Simulation summary

PBE gives a neutral Se vacancy (site 1 of 4) in Cd5Se4Te (space group Cm) (30-atom cell) a mean outward shift of the defect site's first shell of neighbours of -0.270 Å and a largest shift of a host atom of 0.702 Å. EAM (force field) predicts that the (111) facet of gold (21.6 Å film) has a surface energy of 0.8 J/m2. As measured, Au (fcc, Fm-3m) has a mean surface energy of 1.4 J/m². PBE predicts that the (11$\bar{2}$0) facet of CdSb$_2$Sn (space group R3m) (9.4 Å film) has a surface energy of 0.3 J/m2. LDA predicts that a W-for-Hf substitution in HfN$_3$Zr$_2$ (space group P$\bar{6}$m2) (16.7% W) has a density of states within about 0.4 eV of the Fermi level of 0.278 states/eV per atom. PBE gives trigonal lithium niobate a static dielectric constant of 37. Experimentally, it has a static permittivity of 28 (single crystal, along polar axis). PBE+D3(BJ) gives ordered InSe$_{0.5}$S$_{0.5}$ (space group P$\bar{3}$m1) a mean electron effective mass of 0.10 m_e. PBEsol predicts that the (110) facet of bcc tantalum (14.1 Å film) has a work function of 4.8 eV. In the lab, the (110) surface of Ta (Im-3m) shows a work function of 4.8 eV (bcc, (110) face). WC predicts that the (100) facet of AsBaFe$_2$P (space group I4mm) (5.8 Å film) (remark: doubtful: it includes the strain energy of another functional's geometry) has a surface energy of 1.8 J/m2. r2SCAN predicts that GeO$_6$Si$_2$ (space group C222) has a calculated band gap of 5.1 eV. HSE06@PBE predicts that the (110) facet of gallium arsenide (10.2 Å film) has a calculated smallest direct gap of 1.520 eV. In experiments on bulk GaAs (zincblende, F-43m), the band gap is 1.42 eV (300 K, spectroscopic ellipsometry). PBEsol predicts that the (010) surface of Ga3As2Sb (space group Imm2) (12.3 Å film) has an electron affinity of 4.0 eV. PBE predicts that the (110) facet of GeTe$_4$Zr (space group Cmc2$_1$) (11.5 Å film) has a surface energy of 0.5 J/m2. PBE gives the (110) surface of BN (space group F-43m) (5.1 Å film) an electron affinity of 3.9 eV. In the lab, BN (cubic, F-43m) shows an electron affinity of -0.3 eV. PBE gives the (101) facet of niobium disulfide (space group P4$_2$/mnm) (8.7 Å film) (remark: doubtful: it includes the strain energy of another functional's geometry) a surface energy of 0.3 J/m2. vdW-DF-C09 gives the (100) facet of nickel monosilicide (space group Pmmn) (7.4 Å film) (remark: doubtful: it includes the strain energy of another functional's geometry) a surface energy of 2.1 J/m2. PBE gives the (010) surface of Na2SeO4 (space group Fddd) (5.2 Å film) an ionization energy of 6.9 eV. PBEsol predicts that Sr2ScTaO6 (space group Fm-3m) has a density of 6.265 g/cm³, a mean distance to the nearest neighbour of 2.161 Å, a lattice constant a of 8.078 Å and a mean distance from Sr to its 12 nearest neighbours of 2.856 Å. PBEsol gives a two-dimensional crystal of ordered CrBr$_{0.5}$Cl$_{2.5}$ a net magnetic moment of 0.8 μB/atom. PBE gives neutral Cu in an interstitial position in ordered Mg$_{0.5}$Zn$_{0.5}$O (space group P3m1) (36-atom cell, from the pure elements) a formation energy of 3.9 eV. PBE gives InBi (space group P4/nmm) (under +0.5% of biaxial strain in the (001) plane) a density of states within about 0.4 eV of the Fermi level of 0.369 states/eV per atom. LDA predicts that the (010) facet of ordered AlAs$_{0.5}$Sb$_{0.5}$ (space group Cm) (5.3 Å film) (remark: doubtful: it includes the strain energy of another functional's geometry) has a surface energy of 0.5 J/m2. HSE06 gives a neutral S-on-Zr antisite in a sheet of ZrS2 (36-atom cell) (remark: doubtful) an ionization energy of 6.9 eV. PBEsol predicts that a neutral Se monovacancy (next to 6 Pb) in Pb$_2$Se$_3$Sn (space group P$\bar{3}$m1) (24-atom cell, from the pure elements) has a formation energy of 2.1 eV. MACE-MPA-0+D3(BJ) (machine-learned potential) gives neutral antisite Ga on the In sublattice in ordered In$_{0.5}$Ga$_{0.5}$S (space group P$\bar{6}$m2) (32-atom cell, from the pure elements) a formation energy of -0.2 eV.